Calculated properties

[r²SCAN] CsInVCl6 in P312 (remark: not the ground state): E_f = -1.74 eV/atom
[PET-OMat-S (machine-learned potential)] InGa3P3Sb in P3m1: E_f = -0.24 eV/atom
[mBEEF] orthorhombic Li2RbF3 in #71 (remark: doubtful: it includes the strain energy of another functional's geometry): E_f = -3.07 eV/atom
[DFT-LDA] hexagonal Pt3W in #194 (remark: doubtful: it includes the strain energy of another functional's geometry): E_f = -0.24 eV/atom
[HSE] monoclinic Ni2PtCo5 in #8 (remark: doubtful: it includes the strain energy of another functional's geometry): E_f = -0.18 eV/atom
[rev-vdW-DF2] rhombohedral Ni3MgF8 in #166, nanosheet, 1 layer: E_f = -2.12 eV/atom
[r2SCAN+D3(BJ)-ATM] trigonal SnAg6Sr2 in #164 (remark: doubtful: it includes the strain energy of another functional's geometry): E_f = -0.24 eV/atom
[r2SCAN+D3(BJ)-ATM] trigonal AlK2F6 in #164: E_f = -3.10 eV/atom
[PET-OMat-S (machine-learned potential)] Hg2Mo2NiIr3 in I4mm: E_f = 0.04 eV/atom
[PET-MAD-S 1.6+D3(BJ) (machine-learned potential)] monoclinic Te4BiAs3Cl4 in #8: E_f = -0.48 eV/atom
[GGA-PBEsol] orthorhombic GaAl4Zn2Ba in #71: E_f = -0.18 eV/atom
[HSE] tetragonal AuMgBa in #129 (remark: doubtful: it includes the strain energy of another functional's geometry): E_f = -0.53 eV/atom
[HSE] tetragonal SnHg2Rb2I4 in #139: E_f = -0.94 eV/atom
[GGA-PBEsol] alpha-MnMoO4 in C2/m (remark: not the ground state): E_f = -1.82 eV/atom; vs measured: formation enthalpy = -290.7 kcal/mol, or -2.101 eV/atom (298 K)
[r²SCAN] orthorhombic CaSrGeS4 in #43: E_f = -1.59 eV/atom
[WC] Ba4Bi2S in C2/m: E_f = -1.22 eV/atom
[rVV10] hexagonal CuMg5 in #189 (remark: doubtful: it includes the strain energy of another functional's geometry): E_f = 0.00 eV/atom
[r²SCAN] Bi2Se2Te in Immm: E_f = -0.29 eV/atom; vs measured: Bi2Se2Te (R-3m): formation enthalpy = -128 kJ/mol
[PET-MAD-S 1.6 (machine-learned potential)] cubic potassium fluoride in #221: E_f = -2.90 eV/atom; vs measured: KF (Fm-3m): formation enthalpy = -568.7 kJ/mol (298 K, thermochemical table)
[PET-OMAD-S+D3(BJ) (machine-learned potential)] AlGa2S3 in Cm: E_f = -0.78 eV/atom
[HSE] tetragonal Hf3S in #82: E_f = -0.73 eV/atom
[GGA-PBEsol] trigonal Co3RhRu2 in #156: E_f = 0.08 eV/atom
[HSE] orthorhombic GaAlAg4 in #26 (remark: doubtful: it includes the strain energy of another functional's geometry): E_f = -0.04 eV/atom
[GGA-PBEsol] monoclinic La6GeSe5 in #12: E_f = -1.86 eV/atom